DFT results

LDA run on Nb2FeCo3 (R-3m, no. 166) finished: net magnetic moment = 0.26 μB per atom
PBE run on pseudobrookite Fe2TiO5 finished: calculated least direct gap = 0.72 eV [expt.: Fe2TiO5 (alloy, Cmcm): smallest direct gap = 2.16 eV (diffuse reflectance)]
r2SCAN+rVV10 run on Cs3Pd2O4 (Cmcm, no. 63) finished: formation energy = -1.18 eV per atom
r2SCAN+U run on Mn2(CO3)(SO3) (Pmc21, no. 26) finished: volume = 11.3 Å³ per atom
HSE06 run on Cu3SbSe4 (I-42m, no. 121) finished: volume = 22.9 Å³ per atom [expt.: volume = 22.59 Å³/atom (diffraction)]
r2SCAN run on Sn3Ge5O12 (R3) finished: calculated band gap = 2.77 eV
r2SCAN+rVV10 run on RbMn3AlO8 (R-3m, no. 166) finished: formation energy = -2.34 eV per atom
r2SCAN run on ordered Mg0.5Hg0.5O (R-3m, no. 166) finished: formation energy = -1.69 eV per atom
r2SCAN+U run on CaFeF4 (I4/mcm, no. 140) finished: formation energy = -3.35 eV per atom
r2SCAN+U run on K4Mn3F12 (P2/m, no. 10) (remark: the magnetic order is undecided) finished: net magnetic moment = 0.00 μB per atom
PBE run on Ce3In (Pm-3m, no. 221) finished: bulk modulus = 43 GPa
PBE run on La3AlO (Pm-3m, no. 221) finished: formation energy = -1.32 eV per atom
rev-vdW-DF2 run on SiF4 (I-43m, no. 217) finished: net magnetic moment = 0.00 μB per atom
PBE run on pyrite-type NiSe2 (Pa-3, no. 205) finished: shear modulus = 39 GPa, Young's modulus = 102 GPa
r2SCAN run on KAlSiO4 (R3) finished: volume = 15.3 Å³ per atom [expt.: KAlSiO4 (P63): volume = 14.35 Å³/atom (diffraction)]
AFQMC on cohesion (against r2SCAN) run on Li2BeSiO4 (I-4, no. 82) finished: correction by AFQMC to the cohesive energy = 0.01 eV per atom
r2SCAN+U run on RbTiCl4 (Cmcm) finished: volume = 28.9 Å³ per atom
r2SCAN run on Li2MnS3 (C2/m, no. 12) finished: volume = 15.9 Å³ per atom
r2SCAN0 run on LiBeF3 (C2/c, no. 15) finished: net magnetic moment = 0.00 μB per atom
r2SCAN+U run on 4H-SrMnO3 (P63/mmc) finished: density = 5.42 g/cm³, energy above competing phases = -31 meV/atom
PBE run on Li2Ga2Se3S (P21) finished: volume = 23.2 Å³ per atom
r2SCAN run on RbLi2YF6 (P2/c, no. 13) finished: density = 4.19 g/cm³, energy above competing phases = 79 meV/atom, cohesive energy = 4.92 eV/atom
r2SCAN run on K2CoH7 (Pmm2, no. 25), NM calculation finished: calculated least direct gap = 1.09 eV
PBE run on AgSrF4 (I4/mcm, no. 140) finished: largest atomic moment = 0.53 μB, magnetisation = 0.00 T, lead of parallel spins over the best other order = -6 meV per magnetic atom